Calculated properties

Within GGA-PBEsol, scheelite strontium tungstate (space group No. 88) is found to have a density of 6.407 g/cc, an average nearest-neighbor distance ⟨dNN⟩ of 1.925 Å, a lattice constant a of 5.419 Å, a lattice parameter c of 11.85 Å and an average bond length from W to its 4 closest atoms of 1.798 Å. When SrWO4 (I41/a) is measured, the density is 6.354 g/cm³ (scheelite) and a = 5.417, c = 11.951 Å (scheelite).
zinc-blende AlAs (space group F-43m) was studied in GGA-PBEsol, where its Hill-averaged Poisson ratio equals 0.267, its HV (empirical estimate) equals 6.013 GPa, its polycrystalline longitudinal sound velocity equals 5.811 km/s, its vt (polycrystal) equals 3.278 km/s and its Debye temperature ΘD from the average sound velocity equals 382.7 K. Experimentally, it has a Poisson's ratio of 0.3 (zincblende), a Knoop hardness of 5 GPa, a longitudinal speed of sound of 5.7 km/s (approximate, derived from GaAs/AlAs superlattice line frequencies with elastic model, along growth axis, Raman folded acoustic phonons) and a Debye temperature of 417 K (cubic, 300 K).
cubic boron arsenide (space group No. 216) ((001) in-plane biaxial strain of +1.5%) was studied in GFN1-xTB (tight binding), where its cell volume per atom equals 13 A^3/atom. In the lab, unstrained BAs (F-43m) shows a volume of 13.63 Å³/atom (diffraction).
GaBNP (space group No. 156) was studied in GGA-PBEsol, where its CBM effective mass equals 0.24 m0.
InAl3Sb4 (space group P-43m) was studied in GGA-PBEsol, where its cell volume per atom equals 31 A^3/atom.
L21 ScCu2Al was studied in LDA, where its cell volume per atom equals 14 A^3/atom.
Within HSE06@PBE, tetragonal calcium carbide (P = 15 GPa) is found to have a calculated min. direct gap of 3.249 eV.
Within r²SCAN, TiMoVC2 (space group No. 160) is found to have a ρph(300 K) in the ab plane of 20.67 uOhm cm, an e-ph resistivity at 300 K (I ∥ c) of 19.48 uOhm cm, an EPC constant λ of 0.345 and a conduction-electron mean free path at 300 K of 7.383 nm.
Within PET-MAD-S 1.6 (machine-learned potential), AlBPSb (space group P3m1) (at 12 GPa) is found to have a cell volume per atom of 17 A^3/atom.
Within GGA-PBEsol, SrCu2As2 (space group No. 139) is found to have a DOS within ~0.2 eV of EF of 0.387 states/eV per atom.
Within GGA-PBE, ordered Mg2Sn0.75Si0.25 (space group No. 221) is found to have a compression modulus of 44 GPa.
Within GGA-PBEsol, half-Heusler HfPdSn is found to have a lattice constant a of 6.276 Å, a density of 10.84 g/cc and an average nearest-neighbor distance ⟨dNN⟩ of 2.718 Å. In the lab, HfPdSn (F-43m) shows a = 6.299 Å (diffraction).
MAX-phase Nb2CGa was studied in GGA-PBEsol, where its cell volume per atom equals 14 A^3/atom.
diyttrium carbide (space group No. 166) ((0001) in-plane biaxial strain of -1%) was studied in r²SCAN, where its calculated E_gap equals 0.0 eV. When unstrained Y2C (R-3m) is measured, the band gap is 0 eV (metallic, no gap).
NaCl-type strontium sulfide was studied in GW (G0W0 from LDA), where its calculated min. direct gap equals 4.558 eV. In experiments on it, the smallest direct gap is 4.83 eV (NaCl type, single crystal, 2 K, direct gap at X point).
fluorite-type AuGa2 was studied in GGA-PBEsol, where its formation enthalpy equals -0.3 eV atom⁻¹.
Within GGA-PBEsol, PdIn (space group Pm-3m) is found to have a density of 10.73 g/cc, an average nearest-neighbor distance ⟨dNN⟩ of 2.812 Å, a lattice constant a of 3.247 Å and a mean distance d_avg of the 8 nearest atoms from the Pd site of 2.812 Å. In the lab, PdIn (Pm-3m) shows a = 3.25 Å (B2).
Within AM05, Ta3Mo (space group No. 123) is found to have a cell volume per atom of 17 A^3/atom.
Within GGA-PBE, KNaCl2 (space group P4/mmm) is found to have a mixing energy relative to NaCl and KCl in the Fm-3m structure of 46.84 meV atom⁻¹.
Within GW (G0W0 from PBE), rock-salt calcium selenide (space group No. 225) (+0.75% strain applied along the [001] axis) is found to have a calculated E_gap of 3.6 eV. Experimentally, unstrained CaSe (NaCl structure, Fm-3m) has a band gap of 3.85 eV (2 K, indirect, X-Gamma).
Within GGA-PBEsol, rock-salt silver bromide (space group No. 225) is found to have a cell volume per atom of 23 A^3/atom. As measured, AgBr (Fm-3m) has a volume of 24.04 Å³/atom (diffraction).
Within GGA-PBE, W5Ti3 (space group No. 155) is found to have a DOS within ~0.2 eV of EF of 1.093 states/eV per atom.
Within LDA, ZnCdSe2 (space group P-4m2) (remark: doubtful: it includes the strain energy of another functional's geometry) is found to have a mixing energy relative to ZnSe and CdSe in the F-43m structure of 13.33 meV atom⁻¹.
Within GGA-PBEsol, CaAl2Si2-type BaCd2As2 (space group P-3m1) is found to have a wavenumber of the lowest-lying optical phonon at the Brillouin zone centre (negative if imaginary) of 54.85 cm-1, a lattice thermal conductivity (κxx + κyy + κzz)/3 at 300 K of 3.272 W m-1 K-1, a lattice contribution to the thermal conductivity normal to the c axis at 300 K of 3.728 W m-1 K-1, a κL,c(300 K) of 2.362 W m-1 K-1 and a Tr(κL)/3 at 300 K with zero isotopic mass variance of 3.302 W m-1 K-1. Experiment gives BaCd2As2 (P-3m1) a thermal conductivity of 2.83 W/(m K) (polycrystal, 295 K, laser flash).
Cu2O (space group Pn-3m) was studied in RPBE, where its harmonic mean of the directional hole effective masses equals 0.363 m0. Measurements on Cu2O (Pn-3m) find a hole mass of 0.58 m_e (cuprite).
Within revPBE, rock-salt barium sulfide (space group No. 225) ((111) plane strained biaxially by +1.5%, remaining dimensions unchanged) is found to have a calculated E_gap of 2.4 eV. When unstrained BaS (Fm-3m) is measured, the band gap is 3.78 eV.
antiperovskite Sr3NBi was studied in LDA, where its calculated E_gap equals 0.2 eV. Measurements on it find a band gap of 0.89 eV (powder, diffuse reflectance).
Within GGA-PBEsol, NbSiC2 (space group P3m1) (remark: without LO-TO splitting) is found to have a highest-frequency Γ mode without LO–TO splitting of 713 cm-1.
Within GGA-PBEsol, hcp yttrium is found to have a density of 4.736 g/cc, an average nearest-neighbor distance ⟨dNN⟩ of 3.471 Å, a lattice constant a of 3.598 Å, a lattice parameter c of 5.562 Å and a mean distance d_avg of the 12 nearest atoms from the Y site of 3.534 Å. Experimentally, it has a density of 4.472 g/cm³ (293 K) and a = 3.648, c = 5.732 Å (α-Y, Mg type).
Within GGA-PBEsol, Heusler YCu2In is found to have a compression modulus of 97 GPa.
Within PW91+SOC, ordered Ga0.5Al0.5N (space group No. 156) ((0001) in-plane biaxial strain of +1%) is found to have a calculated E_gap of 2.9 eV.
Within GGA-PBEsol, B1 scandium monosulfide (remark: doubtful) is found to have an EPC constant λ of 0.786. In experiments on it, the electron–phonon coupling constant is 0.61 (rocksalt, ceramic, by McMillan's formula, specific heat with McMillan formula).